compound & symmetry & case & functional & remark & result & measured \\
\hline
H$_{4}$NF & P-43m, cubic & [110]–[001] shear strain: +4.5% & HSE & without LO-TO splitting & maximum zone-center phonon frequency (no LO-TO splitting) 3282 1/cm & unstrained H4NF (P63mc): highest zone-centre phonon 2876 cm⁻¹ (powder, Raman spectroscopy) \\
GeBiF$_{5}$ & C2/c, monoclinic & lattice parameters set to SnBiF$_{5}$ values & HSE & - & calculated lowest direct bandgap 4.018 eV & - \\
Sc$_{4}$Ir$_{2}$Cu & R-3m, rhombohedral & - & BEEF-vdW & - & average volume per atom 19.1 Å3/atom & - \\
CdZn$_{2}$Se$_{3}$ & P3m1, trigonal & pressure: 4.5 GPa & Stillinger-Weber (force field) & without LO-TO splitting & maximum zone-center phonon frequency (no LO-TO splitting) 346 1/cm & - \\
SrGaB2S3O3 & P1 & - & HSE & - & average volume per atom 15.4 Å3/atom & - \\
Sc$_{4}$Se$_{3}$STe$_{2}$ & C2, monoclinic & +2% (010) biaxial strain & GGA-PBEsol & doubtful & average electronic part of the relative permittivity 11.59; n$_{avg}$ (long-wavelength limit, mean over directions) 3.405 & - \\
K$_{3}$InBr$_{4}$ & I4/mmm, tetragonal & +1.2% (001) biaxial strain & PET-OMat-S (machine-learned potential) & - & average volume per atom 38.4 Å3/atom & - \\
ZrPd & Cmcm, orthorhombic & - & SOGGA & - & average volume per atom 18.3 Å3/atom & - \\
Rb$_{3}$K$_{3}$TeS$_{2}$Se$_{3}$ & R3, rhombohedral & uniaxial strain ε = +1.5% along [1-100] & PET-OMat-S (machine-learned potential) & without LO-TO splitting & maximum zone-center phonon frequency (no LO-TO splitting) 347 1/cm & - \\
BaLa & P-6m2, hexagonal & lattice parameters set to BaSr values & GAM & - & density of states within about 0.2 eV of the Fermi energy 6.976 states/eV per atom; average band velocity magnitude at E$_{F}$ 0.610 10⁵ m/s & - \\
Zr$_{2}$GaN & P6$_{3}$/mmc, hexagonal & - & GGA-PBEsol & - & density of states within about 0.2 eV of the Fermi energy 0.325 states/eV per atom; isotropic shear modulus μ (Hill approximation) 96.51 GPa; isotropic Young's modulus in the Voigt–Reuss–Hill (VRH) scheme 240.5 GPa; elastic stiffness c11 280.3 GPa; elastic stiffness c12 93.39 GPa; elastic stiffness c13 104.8 GPa & - \\
Cu2GaAsSe4 & I-42m & - & r²SCAN & - & frequency of the lowest Γ-point optical mode (negative values denote imaginary frequencies) 46.69 1/cm & - \\
BaZn$_{2}$AlSn & I4mm, tetragonal & - & r²SCAN & - & unit-cell parameter a 4.634 angstrom; cell length c 11.23 angstrom; ρ 5.698 g/cm3; nearest-neighbor distance averaged over all atoms 2.845 angstrom & - \\
wurtz-stannite Ag$_{2}$CdSiS$_{4}$ & - & -1.2% (010) biaxial strain & GGA-PBEsol & - & average volume per atom 21.3 Å3/atom & - \\
ordered Ga$_{0.875}$Al$_{0.125}$S & P3m1, trigonal & ε = +1% along [11-20], all other strain components zero & r2SCAN+D3(BJ) & - & nearest-neighbor distance averaged over all atoms 2.325 angstrom; shortest center-to-vertex distance in the S coordination polyhedron 2.308 angstrom; maximum first-shell S–neighbour separation r$_{max}$ 2.338 angstrom & - \\
AgScS$_{2}$ & I-42d, tetragonal & - & PET-MAD-S 1.6 (machine-learned potential) & - & E$_{f}$ -1.32 eV/atom & - \\